DFT results

| Crystal | Space group | Case | lab value | Theory | V/N [Å³ per atom] |
|---|---|---|---|---|---|
| KMgSb | P4/nmm | - | volume 31.65 Å³/atom (diffraction) | r2SCAN+rVV10 | 31.4 |
| Ba$_{3}$AlS$_{4}$I | Ima2 | - | - | r2SCAN+rVV10 | 30.2 |
| Mn$_{2}$Os$_{2}$Al | I4/mmm | - | - | DFT (r2SCAN) | 13.5 |
| LiIrF4 | P21/c | - | - | r2SCAN+rVV10 | 10.9 |
| Sr$_{3}$CrSbO$_{7}$ | I4mm | - | - | r2SCAN+U | 13.4 |
| Co$_{4}$NiRh | P2$_{1}$/m | - | - | DFT (r2SCAN) | 11.3 |
| NiC$_{2}$N$_{2}$H$_{8}$(C$_{2}$O$_{4}$) | C2/m | - | volume 8.53 Å³/atom (293 K, diffraction) | r2SCAN+rVV10 | 8.2 |
| MnRuO$_{3}$ | Pnma | - | - | r2SCAN+U | 10.4 |
| Zr$_{3}$Pt | Pm$\bar{3}$n | - | - | DFT (PBE) | 20.3 |
| Ba$_{3}$ZnO$_{4}$ | R$\bar{3}$c | - | - | DFT (r2SCAN) | 18.6 |
| Sc3Si5 | P-62m | - | - | DFT (r2SCAN) | 16.7 |
| MnCr$_{2}$O$_{7}$ | C2 | - | - | r2SCAN+U | 14.2 |
| Cs4SbBr | P4/mmm | - | - | r2SCAN+rVV10 | 55.8 |
| LuRuO$_{4}$ | Pca2$_{1}$ | - | - | DFT (r2SCAN) | 11.6 |
| IrPt$_{2}$B$_{2}$ | P6$_{3}$/mmc | - | - | DFT (r2SCAN) | 12.0 |
| CsSc(SO$_{4}$)$_{2}$ | P$\bar{3}$m1 | - | - | hybrid DFT (HSE06) | 17.5 |
| Na$_{2}$La$_{4}$Cd$_{2}$O$_{9}$ | R$\bar{3}$m | - | - | DFT (r2SCAN) | 15.8 |
| Co | P4132 | - | Co (Fm-3m): volume 11.13 Å³/atom (diffraction) | DFT (r2SCAN) | 10.9 |
| Cs$_{4}$Sn$_{3}$Br$_{12}$ | P4/m | without spin polarization | - | r2SCAN+rVV10 | 36.4 |
| rubidium copper zirconium telluride RbCuZrTe3 | Cmcm, #63 | - | - | DFT (r2SCAN) | 31.2 |
| Rb$_{3}$Ag$_{3}$P$_{2}$ | R$\bar{3}$m | - | - | hybrid DFT (HSE06) | 29.6 |
| MnCl$_{2}$ | P4$_{2}$/nmc | - | - | r2SCAN+U | 27.2 |
| CoZnAl$_{2}$ | P2$_{1}$/c | without spin polarization | - | DFT (r2SCAN) | 15.1 |
| LiAl$_{3}$Sb$_{2}$Te$_{2}$ | F$\bar{4}$3m | - | - | DFT (r2SCAN) | 29.5 |
| NaAuSe$_{2}$ | C2/m | - | NaAuSe2 (P21/c): volume 23.74 Å³/atom (diffraction) | hybrid DFT (HSE06) | 26.6 |
| RaYMn$_{2}$O$_{5}$ | P4/mmm | - | - | DFT (r2SCAN) | 13.2 |
| KTlMnCl$_{6}$ | I$\bar{4}$ | - | - | r2SCAN+U | 28.1 |
| TiPt8 | I4/mmm | - | volume 14.96 Å³/atom (diffraction) | DFT (PBE) | 15.5 |
| ZrPtCuIn | F$\bar{4}$3m | - | - | DFT (r2SCAN) | 17.2 |
| MgTiN$_{2}$ | R$\bar{3}$m | - | - | DFT (r2SCAN) | 9.8 |
| Pt$_{5}$InAs | P4/mmm | - | - | DFT (PBE) | 16.8 |
| CeSi2 | I41/amd | - | - | BEEF-vdW | 20.0 |